Calculated properties

Compound	Symmetry	Theory	Remark	Result	measured
KLiMoO4	P63	r²SCAN	-	density 2.95 g/cm³; decomposition energy (negative if stable) -6 meV/atom; E_coh per atom 5.08 eV atom⁻¹	-
Bi8Mg11	P3m1	GGA-PBE	-	V/N 29.2 Å3/atom	-
AlCa2Si2	Cmcm	r²SCAN	-	density 2.35 g/cm³; decomposition energy (negative if stable) 28 meV/atom; E_coh per atom 3.90 eV atom⁻¹; electronic DOS g(E_F) 0.28 per eV per atom	-
SrGa2Te4	I422	HSE	-	calculated smallest direct gap 1.37 eV	SrGa2Te4 (I4/mcm): band gap = 0.93 eV (powder, 295 K, diffuse reflectance)
VMnCs2O4	I-4	r2SCAN+rVV10	-	largest atomic magnetic moment 3.83 Bohr magnetons; saturation magnetic polarisation J_s 0.32 T; energy gain of the FM state over the most stable alternative spin configuration -34 meV per magnetic atom	-
CrB2	P63/mmc	GGA-PBE	-	bulk modulus K 284 GPa	CrB2 (P6/mmm): bulk modulus = 230 GPa (powder, high-pressure X-ray diffraction)
ζ-dimanganese nitride	Pbcn	r²SCAN	-	formation energy per atom -0.44 eV atom⁻¹	-
selenium(IV) oxide	Pm	r2SCAN+rVV10	-	density 3.70 g/cm³; decomposition energy (negative if stable) 42 meV/atom; E_coh per atom 3.51 eV atom⁻¹	SeO2 (downeyite, P42/mbc): density = 4.161 g/cm³ (X-ray)
AlNiF6	R-3	r2SCAN+U	-	density 3.80 g/cm³	-
TbTm2NbO7	Cm	GGA-PBE	4f moments left out	magnetic moment 0.00 μ_B/atom	-
LiAg	Pmmn	r²SCAN	-	V/N 16.4 Å3/atom	LiAg (Pm-3m): volume = 15.90 Å³/atom (diffraction)
ZrIn2F6	P-3m1	r²SCAN	-	V/N 21.2 Å3/atom	-